Simulation summary

Within DFT (r2SCAN), tetragonal GaY$_5$S$_4$ (No. 87) is found to have a ρ of 4.82 g/cm³, an energy relative to the most stable decomposition products of -2 meV per atom, a cohesive energy E$_c$ of 5.52 eV/atom and a DOS at the Fermi level of 0.29 per eV per atom.
the tetragonal Ga$_2$Mn$_5$Si (116) surface (No. 139) was studied in DFT (r2SCAN), where its surface energy equals 1.62 J/m^2.
Within DFT (r2SCAN), the hexagonal AlMgDy (11$\bar{2}$1) surface (No. 189) is found to have a surface energy of 1.20 J/m^2.
tetragonal V$_5$SiB$_2$ (No. 140) was studied in DFT-PBEsol, where its average volume per atom equals 10.9 Å³ per atom. Experimentally, it has a volume of 11.38 Å³/atom (diffraction).
Within the Boltzmann equation for a metal (on r2SCAN's electron-phonon coupling, with PBEsol's spin-orbit correction), Hf2Ti3N4 (P-3m1) is found to have an electron mean free path λ at 300 K (r2SCAN, with any SOC correction) of 4.1 nm, a phonon-limited electrical resistivity at 300 K of 36.96 uOhm cm, a ρ(300 K) for 8 nm × 8 nm wire (r2SCAN, SOC-corrected where applicable) of 37.9 uOhm cm, a τ$_{Drude}$ (300 K, r2SCAN, SOC-corrected where applicable) of 8.2 fs, a ratio of worst-direction to best-direction resistivity in r2SCAN, after any SOC correction of 1.79 and an electrical resistivity due to phonon scattering at 300 K in the direction of highest conductivity (r²SCAN plus any spin-orbit coupling correction) of 26.05 uOhm cm.
Within DFT (r2SCAN), tetragonal PaDyO$_4$ (No. 123) is found to have a bulk modulus B of 215 GPa.
orthorhombic MgCu$_2$SiS$_4$ (No. 31) was studied in AMSET without the carriers' screening of phonons (r2SCAN's bands fitted to HSE06's, with spin-orbit coupling), where its Fröhlich scattering fraction for electrons in the impurity-free crystal at 600 K equals 90 %, its thermoelectric power factor (PF) anisotropy ratio, best/worst axis, with electron doping optimised for the best axis (AMSET, T = 600 K) equals 6.4, its n-type PF_max at 600 K (AMSET, best axis) equals 20.5 μW/(cm K²), its electrical conductivity at an electron concentration of 10¹⁹ cm⁻³ and 600 K (AMSET) equals 58 S/cm and its μ$_e$ (n = 10¹⁹ cm⁻³, 600 K, AMSET) equals 36 cm²/Vs.
Within DFT (r2SCAN), orthorhombic In$_4$IrSr (No. 51) is found to have a plasma frequency anisotropy ω$_p$,mid/ω$_p$,max along the principal axes of 0.73, an integrated solar absorptance A$_{sol}$ of an optically flat surface of 43 %, a daylight transmittance at a film thickness of 10 nm of 15 %, a plasmonic figure of merit −ε′/ε″ at 633 nm of 0.00, an optical reflectance for 633 nm light of 61 % and a difference in reflectivity between polarization directions at a wavelength of 633 nm of 8 points.
Within r2SCAN with independent particles and HSE06's gap, where absorption reaches 1 per μm, cubic perovskite MgKH$_3$ (remark: by direct transitions alone, 2.30 eV above the indirect gap) is found to have a photon energy at which the absorption coefficient reaches 1 μm⁻¹ of 5.86 eV.
Within DFT (r2SCAN), monoclinic MnCo$_4$S$_8$ (No. 12) is found to have a phonon MFP at 50% of cumulative κ$_L$ at 300 K from the Boltzmann transport equation with r2SCAN of 35.7 nm and a relative weight of four-phonon processes in the scattering of heat-conducting phonons at 300 K (r2SCAN Boltzmann transport) of 4.1 %.
chalcopyrite AgGaS2 (I-42d) was studied in strained cells' levels (r2SCAN, without spin-orbit coupling), where its deformation potential constant for holes equals 2.5 eV.
Within an optimally tuned hybrid (PBE-based), chalcopyrite AlCuSe$_2$ is found to have a tuned amount of Fock exchange in the short range of 27.3 % and a mean-square spread of the Wannier orbital chosen for optimal tuning of 3.36 Å².